DFT results

At the PBEsol level, monoclinic CdHg₄S₃Te₂ (Cm) shows a V/N of 28.6 A^3/atom.

According to PBEsol, Hf2ZrN (Cmmm) has a V/N of 17.2 A^3/atom.

At the LDA level, In6P3AsSb2 (P3m1) shows a V/N of 28.2 A^3/atom.

At the PBEsol level, AsTaO4 (I41/a) shows a V/N of 10.9 A^3/atom.

According to r2SCAN, tetragonal ordered Hf₁.₅Ti₀.₅Pd (P4mm) (ε_biax = -1.6% in the (001) plane) has a V/N of 18.4 A^3/atom.

At the optB88-vdW level, hexagonal AgCu₂ (P6₃/mmc) shows a V/N of 14.1 A^3/atom.

At the PET-OMat-S (machine-learned potential) level, tetragonal Al₄P₂AsSb (P4̄m2) shows a V/N of 23.6 A^3/atom.

At the HISS level, cubic ordered Mg₀.₇₅Cd₁.₂₅C (P4̄3m) shows a V/N of 14.9 A^3/atom.

At the r2SCAN level, rhombohedral Y₂ZnNi₃ (R3̄m) shows a V/N of 15.9 A^3/atom.

According to PET-OMat-S+D3(BJ) (machine-learned potential), Sc2GeS4 (R-3m) has a V/N of 22.2 A^3/atom.

At the PET-OMAD-S (machine-learned potential) level, cubic ScCuZn₂ (Fm3̄m) shows a V/N of 14.6 A^3/atom.

At the SevenNet-l3i5 (machine-learned potential) level, monoclinic Ba₃MoO₆ (C2/m) (ε_biax = +0.75% in the (001) plane) shows a V/N of 17.8 A^3/atom.

At the MACE-MPA-0 (machine-learned potential) level, orthorhombic Mg₄ZnS₂Se₃ (Imm2) shows a V/N of 24.9 A^3/atom.

According to r2SCAN, TiHf2NbC4 (Pmm2) has a V/N of 11.6 A^3/atom.

In experiments on unstrained K2S2O5 (P21/m), the volume is 17.50 Å³/atom (diffraction). According to PBEsol, monoclinic K₂S₂O₅ (P2₁/m) (ε_biax = -2.25% in the (001) plane) has a V/N of 17.5 A^3/atom.

According to PET-OMat-S (machine-learned potential), Ga3Al2N4P (Cm) (-1% biaxial strain in the (010) plane) has a V/N of 12.6 A^3/atom.

According to PBEsol, CaCdAl8O14 (C2) (-0.75% uniaxial strain along [010]) has a V/N of 12.3 A^3/atom.

According to PBEsol, Ga3AlN2As2 (Cm) has a V/N of 16.3 A^3/atom.

According to SevenNet-l3i5 (machine-learned potential), Ti4CN3 (Cmmm) has a V/N of 9.8 A^3/atom.

At the LDA level, tetragonal FePd₃ (P4/mmm) shows a V/N of 13.6 A^3/atom.

Experiment gives Ba2Hg (I4/mmm) a volume of 44.66 Å³/atom (diffraction). According to r2SCAN, Ba2Hg (I4/mmm) has a V/N of 45.7 A^3/atom.

According to PET-OMAD-S (machine-learned potential), Nb3W5 (Pmm2) has a V/N of 16.6 A^3/atom.

According to r2SCAN, monoclinic ordered Hf₀.₇₅Ti₀.₂₅O₂ (C2/m) (ε_biax = -2.4% in the (001) plane) has a V/N of 11.8 A^3/atom.

According to PET-OMat-S (machine-learned potential), trigonal SnVAsO₆ (P312) (remark: not the ground state) has a V/N of 10.9 A^3/atom.